Calculations on rhombohedral Pb$_{3}$Se$_{4}$Sn$_{2}$Te (space group #160) with PET-MAD-S 1.6 (machine-learned potential) yield a volume of 29.8 Å^3/atom.

With EAM (force field), we obtain for rhombohedral CoFe$_{2}$Ni (space group #160) a volume of 11.3 Å^3/atom.

With HSE06 hybrid DFT, we obtain for orthorhombic Co$_{2}$FeIn (space group #71) a volume of 14.4 Å^3/atom. In experiments on Co2FeIn (Fm-3m), the volume is 11.67 Å³/atom (diffraction).

With HSE06 hybrid DFT, we obtain for orthorhombic Al$_{3}$Co$_{5}$Fe$_{4}$ (space group #44) (remark: doubtful) a volume of 11.9 Å^3/atom.

With PET-OMat-S (machine-learned potential), we obtain for cubic AlNiPb (space group #216) a volume of 18.9 Å^3/atom.

With r2SCAN meta-GGA, we obtain for monoclinic CsMgNaO$_{2}$ (space group #15) a volume of 16.7 Å^3/atom.

With r2SCAN meta-GGA, we obtain for monoclinic AlGaLi$_{2}$Te$_{4}$ (space group #7) a volume of 30.1 Å^3/atom.

Calculations on triclinic Co$_{4}$Ir$_{3}$ (space group #2) with MACE-MPA-0 (machine-learned potential) yield a volume of 12.6 Å^3/atom.

With HSE06 hybrid DFT, we obtain for orthorhombic NbRu$_{2}$Zn (space group #71) a volume of 14.4 Å^3/atom.

With r2SCAN meta-GGA, we obtain for orthorhombic BaLaO$_{8}$RuSr$_{2}$Zn (space group #38) a volume of 14.3 Å^3/atom.

With r2SCAN meta-GGA, we obtain for monoclinic Ag$_{2}$HfS$_{8}$Sc$_{2}$Zr (space group #12) a volume of 22.0 Å^3/atom.

With DFT (PBEsol), we obtain for triclinic Ru$_{5}$V (space group #1) a volume of 13.3 Å^3/atom.